Computed values

lanthanum (No. 229), non-spin-polarized by DFT-r2SCAN => formation energy 0.12 eV per atom
AuSb₂Te₄ (No. 160) by r²SCAN+rVV10 => V/N 29.8 A^3/atom
Pb₂CdP₂O₈ (No. 15) by r²SCAN+rVV10 => formation energy -2.09 eV per atom
Nb₂TeO₁₂Se₂ (No. 2), non-spin-polarized by HSE06+D3 => formation energy -1.52 eV per atom
Fe in a dilute Al–Fe alloy at 550 °C and +0.4 GPa by LDA (remark: positive pressure is hydrostatic tension) => exchange activation energy 1.65 eV, attempt frequency (ν*) 3.19 THz, E_a for solute diffusion 2.40 eV, log10 of the impurity diffusion coefficient in cm² s⁻¹ -16.53
Lu2Zr3Pt3 (Cmcm) by DFT-r2SCAN => net spin moment 0.00 μ_B/atom
LuSF (No. 166) by DFT-r2SCAN => area-weighted mean surface energy from the Wulff construction 0.70 J m⁻², area fraction of the dominant facet family in the Wulff shape 72 %, flatness of the Wulff polyhedron 1, elongation of the Wulff shape 1.36, equilibrium morphology sphericity 0.87, formation energy of a 5 nm nanoparticle -3.117 eV per atom
B11 AuTi (No. 129) by DFT-r2SCAN => V/N 16.8 A^3/atom [expt.: AuTi (Pm-3m): volume = 17.23 Å³/atom (diffraction)]
PtPd₂Ac₂Ra (No. 63) by r²SCAN+rVV10 => net spin moment 0.00 μ_B/atom
MgSr₂H₆ (No. 164) by DFT-r2SCAN => calculated density 3.15 g/cc, E_compound − E_competing phases 5 meV/atom, cohesive energy (E_coh) 2.69 eV per atom
RhOF (No. 31) by DFT-r2SCAN => calculated density 6.86 g/cc, E_compound − E_competing phases 14 meV/atom, cohesive energy (E_coh) 4.34 eV per atom
Ca₃SbO (No. 221), (100) surface plane by DFT-PBE => E_surf 0.24 J m⁻²
chalcopyrite cadmium germanium arsenide by HSE06+D3 => theoretical E_g 0.71 eV [expt.: band gap = 0.53 eV (chalcopyrite, 298 K)]
SnTi₂PbO₆ (No. 146) by r²SCAN+rVV10 => net spin moment 0.00 μ_B/atom
beta-GaO(OH) (Pmn21) by DD-RSH-CAM with spin-orbit coupling => offset of the lowest direct gap above the band gap calculated with DD-RSH-CAM 0.00 eV
AlTlSi₂As₄ (No. 46) by r²SCAN+rVV10 => theoretical smallest direct band-gap energy E_g,dir 1.25 eV